DFT results

| compound | space group | functional | mean atomic volume [Å^3/atom] | lab value |
|---|---|---|---|---|
| yttrium aluminum germanide YAl₂Ge | P4/mmm | r²SCAN | 19.4 | - |
| Sc₂PdPb intermetallic | Fm3̄m | GGA-PBE | 21.2 | - |
| Ca₅CdSn₃ intermetallic | R3̄m | GGA-PBEsol | 29.6 | - |
| La₂CdO₂Se₂ | P4₂/nmc | GGA-PBE | 22.6 | - |
| BaTh(PO₄)₂ | C2/c | r²SCAN+rVV10 | 13.3 | - |
| MnFeB | Ima2 | r²SCAN | 9.4 | - |
| TiFeAl intermetallic | Ama2 | r²SCAN | 14.3 | - |
| Li2CoOS | Pmma | r²SCAN | 11.4 | - |
| CsKPt3Se4 | C2/c | r²SCAN+rVV10 | 26.9 | - |
| cesium iron vanadium oxide CsFeVO₄ | C2 | r²SCAN+U | 20.1 | - |
| mercury fluoride Hg₇F₁₂ | P4/mmm | r²SCAN | 15.2 | - |
| Nb₃Ir intermetallic | Pm3̄n | r²SCAN | 17.1 | volume 16.92 Å³/atom (diffraction) |
| Mo7B2C3 | C2/m | r²SCAN | 11.4 | - |
| lanthanum tin chloride La₂SnCl₂ | P3̄m1 | r²SCAN+rVV10 | 30.5 | - |
| LiSb(BO3)2 | P63/m | GGA-PBEsol | 10.1 | - |
| thallium gold selenide TlAuSe | P6₃/mmc | r²SCAN+rVV10 | 25.7 | - |
| cobalt aluminum chromium oxide CoAlCr₂O₆ | R3 | GGA-PBE | 9.2 | - |
| brannerite UTi₂O₆ | - | GGA-PBE | 12.6 | volume 12.45 Å³/atom (diffraction) |
| molybdenum manganese cobalt arsenide MoMn₂Co₃As₃ | Imm2 | r²SCAN | 14.4 | - |
| magnesium rhodium arsenide MgRh₆As₄ | P6̄m2 | r²SCAN | 15.8 | volume 15.03 Å³/atom (diffraction) |
| lithium silver tantalum oxide LiAg₂TaO₄ | C2/c | GGA-PBE | 13.3 | - |
| niobium iridium silicide Nb₆IrSi | Pm3̄ | r²SCAN | 16.8 | - |
| Mg₂CdBi₂ intermetallic | P3̄m1 | r²SCAN | 28.8 | - |
| NiGeSe3 | R-3 | r²SCAN+rVV10 | 21.1 | - |
| lanthanum cobalt osmium boride LaCoOsB₂ | I4̄m2 | r²SCAN | 14.8 | - |
| Hg₂SiO₄ | I4̄2d | HSE06 | 17.6 | - |
| Ba2VO3F3 | Cm | GGA-PBEsol | 14.5 | - |
| potassium magnesium indium antimonide KMgInSb₂ | I4̄m2 | r²SCAN+rVV10 | 31.9 | - |
| potassium calcium uranium oxide K₄CaU₃O₁₂ | Im3̄m | GGA-PBE | 16.3 | volume 15.76 Å³/atom (diffraction) |
| ThMn₂GeC | Cmcm | r²SCAN | 16.3 | - |
| Pb2TiMoO7 | Ima2 | r²SCAN | 13.5 | - |
| copper iron chromium sulfide CuFe₂Cr₃S₈ | R3̄m | r²SCAN | 17.5 | - |